AlInS3 (No. 8) | PBE+D3(BJ) (remark: doubtful) | electron effective mass m* 0.41 mₑ
CeZr (R-3m), +1.5% biaxial strain in the (0001) plane | RPBE | electronic DOS in a window of about ±0.2 eV centered on the Fermi energy 2.319 states/eV per atom | mean Fermi speed 2.739 10⁵ m/s
Zn5MgO6 (No. 156) | PBEsol | a 3.241 angstrom | unit cell dimension c 15.56 angstrom | calculated density 5.246 g/cm³ | mean NN distance 1.970 angstrom
hexagonal Na3Sb (No. 194) | PBE+D3(BJ) | mean atomic volume 28.0 Å^3/atom [experimental value: volume = 29.48 Å³/atom (diffraction)]
Bi8AuPd (No. 21), -2% biaxial strain in the (100) plane | r²SCAN | mean atomic volume 28.7 Å^3/atom
InAlP2 (P-4m2), -1.5% biaxial strain in the (001) plane | PBEsol (remark: without LO-TO splitting) | maximum zone-center phonon frequency (no LO-TO splitting) 420 cm-1
half-Heusler SnInLi | PBEsol | mean atomic volume 24.8 Å^3/atom [experimental value: volume = 24.80 Å³/atom (diffraction)]
Tl (P63/mmc), +0.5% biaxial strain in the (0001) plane | PET-OMAD-S (machine-learned potential) | strain-induced change in total energy 0.195 meV/atom | mean biaxial stress (tension positive) 0.216 GPa
SiC (P63/mmc) | r²SCAN+rVV10 (remark: doubtful: it includes the strain energy of another functional's geometry) | energy per atom referenced to the P63mc structure 839.9 meV/atom
VFe7B4 (Cmm2) | PBEsol | calculated bandgap energy 0.00 eV
ZnGeO3 (No. 12) | rigid-ion Morse (force field) | mean atomic volume 10.6 Å^3/atom
ordered Ba0.5Ca0.5TiO3 (No. 6) | HSE06 | calculated bandgap energy 3.53 eV
Ti2Ni (No. 225) | RPBE | min. optical phonon freq. at Γ (imag. as negative) 216.2 cm-1
ordered Ga0.5Al0.5Sb (No. 156) | LDA | ΔEf -0.12 eV atom⁻¹
Heusler MnRu2Si (Fm-3m) | PBEsol | electronic DOS in a window of about ±0.2 eV centered on the Fermi energy 0.581 states/eV per atom | mean Fermi speed 2.961 10⁵ m/s | spin polarisation in the vicinity of the Fermi level 94.58 % | largest local spin magnetic moment μ_spin 2.791 Bohr magnetons
CoHfSi (No. 216), on the lattice of VCoSi | PET-OMat-S (machine-learned potential) | polycrystalline longitudinal elastic wave velocity vl 5.855 km s⁻¹ | polycrystalline shear wave velocity 2.622 km s⁻¹ | Debye temperature from elastic constants 371.9 K
SnPbBa2F8 (No. 99) | PBE+D3 | calculated bandgap energy 3.47 eV
ordered Sn0.5Ge0.25Si0.25O2 (No. 5), -1.5% biaxial strain in the (001) plane, other dimensions held | PBEsol | strain-induced change in total energy 0.849 meV/atom | mean biaxial stress (tension positive) -0.194 GPa
Al2AsN (No. 8) | r²SCAN | a 12.89 angstrom | b 3.559 angstrom | unit cell dimension c 6.117 angstrom | calculated density 3.797 g/cm³ | mean NN distance 2.050 angstrom | β (conventional cell) 117.1 deg
In6P3As2Sb (No. 156) | PW91 | ΔEf -0.21 eV atom⁻¹
ZrFe2C (Fm-3m) | MACE-MPA-0 (machine-learned potential) | min. optical phonon freq. at Γ (imag. as negative) -341.2 cm-1
AlYO3 (No. 148), +1.5% biaxial strain in the (0001) plane | PBEsol | strain-induced change in total energy 5.603 meV/atom | mean biaxial stress (tension positive) 5.524 GPa
Y4PTe3 (No. 221) | PBE (remark: without LO-TO splitting) | maximum zone-center phonon frequency (no LO-TO splitting) 195 cm-1
Ni4PtCo5 (No. 156) | EAM (force field) | min. optical phonon freq. at Γ (imag. as negative) 35.08 cm-1
Sr2OF2 (No. 65) | r²SCAN (remark: doubtful) | direction-averaged hole mass mh (harmonic mean) 3.235 mₑ
MgGeO2 (No. 31) | PBEsol | calculated density 3.429 g/cm³ | mean NN distance 1.837 angstrom | a 3.311 angstrom | b 7.326 angstrom | unit cell dimension c 5.149 angstrom | ⟨d⟩ from the Ge site to its 4 NNs 2.559 angstrom
ZrGeSi2O8 (No. 156) | r²SCAN | mean atomic volume 20.9 Å^3/atom
ordered Sn0.75Ge0.25O2 (No. 25) | PBE | configurational energy (Immm ordering taken as zero) 6.745 meV/atom
Mo3S4Se2, two-dimensional crystal | PBEsol | direction-averaged hole mass mh (harmonic mean) 0.622 mₑ
MnCl2 (C2/m), -1% biaxial strain in the (001) plane | PBEsol | magnetic moment per atom 0.00 μB/atom
ordered Si0.5Ge0.5 (No. 26) | LDA | Voigt–Reuss–Hill shear modulus 61.87 GPa | Hill-averaged Young's modulus 149.6 GPa
NbVO5 (Cm), -2.4% biaxial strain in the (001) plane | HSE06+D3(BJ)-ATM | calculated bandgap energy 3.41 eV